{"formula": "Co3Al2Si3O12", "sg": "Ia-3d", "xc": "r²SCAN0", "spin magnetic moment of Co [μ_B]": 2.72}
{"formula": "titanic chloride (TiCl₄)", "sg": "No. 14", "experiment": "volume = 29.62 Å³/atom (150 K, diffraction)", "xc": "MACE-MPA-0 (a learned potential that was trained on PBE), at its own relaxed structure and not DFT's", "volume [Å^3/atom]": 50.1}
{"formula": "gamma-titanium aluminide", "xc": "vdW-DF-cx", "volume [Å^3/atom]": 15.9}
{"formula": "chalcopyrite copper iron sulfide", "experiment": "volume = 18.22 Å³/atom (diffraction)", "xc": "r2SCAN meta-GGA", "volume [Å^3/atom]": 18.0}
{"formula": "orthorhombic iodine", "case": "at the r2SCAN+rVV10 geometry", "experiment": "band gap = 1.3 eV", "xc": "r²SCAN+rVV10 with independent particles and HSE06's gap, where absorption reaches 1 per μm", "remark": "by direct transitions alone, 0.44 eV above the indirect gap", "calculated optical band gap [eV]": 2.11}
{"formula": "α-aluminum oxide hydroxide", "experiment": "volume = 7.37 Å³/atom (diffraction)", "xc": "PBEsol, at 300 K with vibrations, on the crystal relaxed again in that", "volume [Å^3/atom]": 7.4}
{"formula": "ZrAu₂", "sg": "No. 139", "xc": "r2SCAN meta-GGA", "volume [Å^3/atom]": 18.8}
{"formula": "SnGeS₃", "sg": "No. 14", "experiment": "volume = 24.47 Å³/atom (diffraction)", "xc": "B3LYP", "remark": "it relaxed far from the starting structure", "volume [Å^3/atom]": 44.5}
{"formula": "RbBO2", "sg": "R-3c", "experiment": "formation enthalpy = -971 kJ/mol (298 K)", "xc": "GGA-PBEsol", "ΔE_f [eV atom⁻¹]": -2.31}
{"formula": "alpha-MgH2", "sg": "P42/mnm", "experiment": "volume = 10.27 Å³/atom (diffraction)", "xc": "optB88-vdW", "volume [Å^3/atom]": 10.1}
{"formula": "Nb₃Au", "sg": "No. 223", "xc": "SCAN", "net spin moment [μB/atom]": 0.17}
{"formula": "rock-salt LiBr", "sg": "Fm-3m", "experiment": "zone-centre LO phonon = 325 cm⁻¹ (NaCl type, infrared reflectivity oscillator fit)", "xc": "GGA-PBEsol", "frequency of the highest optical mode at Γ with LO–TO splitting [cm⁻¹]": 337, "zone-centre longitudinal optic mode frequency [cm⁻¹]": 337}